Computed values

Task: estimate the HSE06@PBE result for V_Si⁰ (site 1 of 11) in trigonal GeSi₁₁ (space group P3m1, trigonal) (48-atom cell).
Answer: theoretical widest gap near the Fermi level 1.096 eV and theoretical gap between filled and empty levels 1.096 eV

Q: What does r²SCANh give for trigonal ScInGa₂O₆ (space group P-3m1, trigonal)?
A: The theoretical widest gap near the Fermi level is 3.630 eV and the theoretical gap between filled and empty levels is 3.630 eV.

Task: estimate the PBE+D3(BJ) result for rhombohedral BiSbSe₂Te (space group R3m, rhombohedral).
Answer: theoretical widest gap near the Fermi level 0.345 eV and theoretical gap between filled and empty levels 0.345 eV
Experiment gives BiSbSe2Te (tetradymite solid solution, R-3m) a band gap of 0.3 eV (77 K, scanning tunneling spectroscopy).

Task: estimate the GGA-PBE result for Ge_Sn⁰ in monoclinic Sn₂GeSi₃N₈ (space group C2, monoclinic) (28-atom cell).
Answer: theoretical widest gap near the Fermi level 1.604 eV and theoretical gap between filled and empty levels 1.604 eV